{"compound": "Hg3Sn2Se5", "space_group": "I4/mmm", "system": "on the lattice of Pb3Sn2Se5", "method": "PBEsol", "density of states within about 0.2 eV of the Fermi level [states/eV per atom]": 0.313}
{"compound": "Sr2CuGa intermetallic", "space_group": "R3m, rhombohedral", "method": "HSE06", "density of states within about 0.2 eV of the Fermi level [states/eV per atom]": 0.589, "mean Fermi velocity [10⁵ m/s]": 4.223}
{"compound": "Co4AgAl5", "space_group": "P4/mmm", "method": "HSE06", "density of states within about 0.2 eV of the Fermi level [states/eV per atom]": 0.260, "spin polarisation near the Fermi level [%]": -3.91, "largest spin moment on one atom [μB]": 1.205}
{"compound": "MnFe5Cd4 intermetallic", "space_group": "P4/mmm, tetragonal", "method": "HSE06", "density of states within about 0.2 eV of the Fermi level [states/eV per atom]": 0.418, "spin polarisation near the Fermi level [%]": -39.03, "largest spin moment on one atom [μB]": 3.232}
{"compound": "Mn3Ga intermetallic", "space_group": "P63/mmc, hexagonal", "method": "PBEsol+SOC", "remark": "not the ground state", "density of states within about 0.2 eV of the Fermi level [states/eV per atom]": 1.510, "largest spin moment on one atom [μB]": 1.040, "largest orbital moment on one atom, in size [μB]": 0.001, "expt.": "Mn3Ga (I4/mmm): ordered moment = 3 μB (powder, for Mn, neutron diffraction)"}
{"compound": "PuPt2Si2", "space_group": "P4/nmm", "system": "+1.5% biaxial strain in the (001) plane, other dimensions held", "method": "PBEsol", "remark": "not the ground state", "density of states within about 0.2 eV of the Fermi level [states/eV per atom]": 2.244, "spin polarisation near the Fermi level [%]": 79.10, "largest spin moment on one atom [μB]": 4.978, "energy relative to the unstrained cell [meV/atom]": 7.829, "mean in-plane stress, positive in tension [GPa]": 4.700}
{"compound": "zirconium iron nickel antimonide (Zr4FeNiSb2)", "space_group": "Pm, monoclinic", "system": "at the lattice parameters of Zr4FeNiAs2", "method": "N12", "density of states within about 0.2 eV of the Fermi level [states/eV per atom]": 0.806}
{"compound": "RbGeO", "space_group": "I4/mmm, tetragonal", "system": "under 2 GPa pressure", "method": "HSE06", "density of states within about 0.2 eV of the Fermi level [states/eV per atom]": 0.132}
{"compound": "ordered Fe3Sn0.5Si0.5", "space_group": "P4/mmm, tetragonal", "system": "spin polarization neglected", "method": "PBEsol+SOC", "density of states within about 0.2 eV of the Fermi level [states/eV per atom]": 1.992, "energy relative to the ferromagnetic start [meV per Fe atom]": 213.9}
{"compound": "Hf4NbN4", "space_group": "I4/m", "system": "at 20 GPa", "method": "LDA", "density of states within about 0.2 eV of the Fermi level [states/eV per atom]": 0.319}
{"compound": "In3P2Sb", "space_group": "I4/mmm, tetragonal", "system": "under 1 GPa pressure", "method": "vdW-DF2", "density of states within about 0.2 eV of the Fermi level [states/eV per atom]": 0.702}
{"compound": "Cu6InSn intermetallic", "space_group": "P-6m2, hexagonal", "system": "biaxially strained by +1.5% in the (0001) plane", "method": "r2SCAN", "density of states within about 0.2 eV of the Fermi level [states/eV per atom]": 0.300, "energy relative to the unstrained cell [meV/atom]": 3.103, "mean in-plane stress, positive in tension [GPa]": 2.550}
{"compound": "Mo4Co3Pt3 intermetallic", "space_group": "P3m1, trigonal", "system": "at the lattice parameters of Mo4Co3Ni3", "method": "PBEsol", "density of states within about 0.2 eV of the Fermi level [states/eV per atom]": 1.054, "spin polarisation near the Fermi level [%]": -16.26, "largest spin moment on one atom [μB]": 1.626}
{"compound": "PdSn4 intermetallic", "space_group": "Ccce, orthorhombic", "system": "+3% [100] uniaxial strain", "method": "MS1", "density of states within about 0.2 eV of the Fermi level [states/eV per atom]": 0.387}
{"compound": "Al5N3P2", "space_group": "I4/mmm, tetragonal", "system": "at the lattice parameters of Al5N3As2", "method": "r2SCAN+D4", "density of states within about 0.2 eV of the Fermi level [states/eV per atom]": 0.223}
{"compound": "Y3Ru2Al intermetallic", "space_group": "P4/mmm, tetragonal", "method": "WC", "density of states within about 0.2 eV of the Fermi level [states/eV per atom]": 0.533}
{"compound": "CaLaCo2Si4", "space_group": "Amm2", "method": "PBEsol", "density of states within about 0.2 eV of the Fermi level [states/eV per atom]": 0.621}
{"compound": "palladium nickel boride (PdNi3B2)", "space_group": "Fmm2, orthorhombic", "system": "-1% [100] uniaxial strain", "method": "PBEsol", "density of states within about 0.2 eV of the Fermi level [states/eV per atom]": 0.587, "energy relative to the unstrained cell [meV/atom]": 0.815, "uniaxial stress, positive in tension [GPa]": -2.538}
{"compound": "Rb3KMg2Pb2", "space_group": "Pm", "method": "AM05", "density of states within about 0.2 eV of the Fermi level [states/eV per atom]": 0.348}
{"compound": "hexagonal WC", "space_group": "P-6m2, hexagonal", "method": "r2SCAN", "density of states within about 0.2 eV of the Fermi level [states/eV per atom]": 0.132, "energy relative to the P4/nmm structure [meV/atom]": -456.5}
{"compound": "AuCu2Sn4 intermetallic", "space_group": "R-3m, rhombohedral", "method": "BEEF-vdW", "density of states within about 0.2 eV of the Fermi level [states/eV per atom]": 0.404}
{"compound": "GeC", "space_group": "P-6m2, hexagonal", "method": "PBEsol", "density of states within about 0.2 eV of the Fermi level [states/eV per atom]": 0.373, "mean Fermi velocity [10⁵ m/s]": 9.958, "energy relative to the R3m structure [meV/atom]": 1151}
{"compound": "NbMnGa intermetallic", "space_group": "P63/mmc, hexagonal", "method": "rMGGAC", "density of states within about 0.2 eV of the Fermi level [states/eV per atom]": 0.494, "largest spin moment on one atom [μB]": 3.419}
{"compound": "HfZr3Pb2As2", "space_group": "P3m1", "system": "on the lattice of HfZr3Sb2As2", "method": "r2SCAN", "density of states within about 0.2 eV of the Fermi level [states/eV per atom]": 0.780, "shear modulus (Hill average) [GPa]": 34.24, "Young's modulus (Hill average) [GPa]": 93.67, "elastic constant C11 [GPa]": 126.2, "elastic constant C12 [GPa]": 104.8, "elastic constant C13 [GPa]": 114.3}